Computed values

YNi4GaAl2 (space group R-3m) by MACE-MPA-0 (machine-learned potential) -> average volume per atom 15 Å³ per atom
AgPd₅ (space group #12) by optB88-vdW -> average volume per atom 16 Å³ per atom
Ru3Pt2Ag (space group Cm), -0.5% biaxial strain in the (001) plane by PBEsol -> average volume per atom 14 Å³ per atom
C₄H₁₂Br₄FeAs (space group #216) by HSE06+D3 -> average volume per atom 16 Å³ per atom
K4HClBr2 (space group P2/m) by PBEsol -> average volume per atom 31 Å³ per atom
TiTa₂Si₃C₆ (space group #156), +2% biaxial strain parallel to (112̄0) by PET-OMat-S (machine-learned potential) -> average volume per atom 13 Å³ per atom
Ga₂Hg₂S₃Te (space group #6) by PET-OMat-S (machine-learned potential) -> average volume per atom 27 Å³ per atom
RuTiHf₂ (space group #123), +1.5% biaxial strain parallel to (001) by r2SCAN -> average volume per atom 19 Å³ per atom
MnIr (space group #123) by HSE06 -> average volume per atom 14 Å³ per atom [lab value: volume 13.53 Å³/atom (diffraction)]
V₂Nb₂Si₄As₃P (space group #107) by r2SCAN+SOC -> average volume per atom 15 Å³ per atom
FeTa₆Sb₂ (space group #189) by r2SCAN-L -> average volume per atom 18 Å³ per atom
Zr₃TiSe₆Te₂ (space group #156), at 4.5 GPa by r2SCAN+rVV10 -> average volume per atom 24 Å³ per atom
CSe₂ (space group #194), at 4 GPa by rVV10 -> average volume per atom 16 Å³ per atom
V₂NiMnO₇ (space group #5), uniaxially strained by -3% along [001] by MACE-MPA-0 (machine-learned potential) (remark: not the ground state) -> average volume per atom 13 Å³ per atom
MnGa4 (space group Im-3m) by SevenNet-l3i5 (machine-learned potential) (remark: not the ground state) -> average volume per atom 18 Å³ per atom
In₂O₂Te (space group #139) by SevenNet-0 (machine-learned potential) -> average volume per atom 18 Å³ per atom
Zn₂Mg₂CaSrGe₄ (space group #21), uniaxially strained by +2% along [001] by PBEsol -> average volume per atom 21 Å³ per atom
Al₂CuIr (space group #67) by HSE06 -> average volume per atom 13 Å³ per atom
Pt₄K₂SeS₅ (space group #8) by PET-OMat-S (machine-learned potential) -> average volume per atom 24 Å³ per atom
MgCd₇S₆Se₂ (space group #156) by r2SCAN -> average volume per atom 26 Å³ per atom
In₃AsSb₂ (space group #164), uniaxially strained by +1.6% along [0001] by r2SCAN -> average volume per atom 27 Å³ per atom
Bi4SnS4 (space group C2/m) by PET-OMat-S (machine-learned potential) -> average volume per atom 31 Å³ per atom
Ag2Zn3Tl3 (space group R32) by HSE06 -> average volume per atom 21 Å³ per atom
GaBN₂ (space group #187), at 3 GPa by HSE06+D3 -> average volume per atom 12 Å³ per atom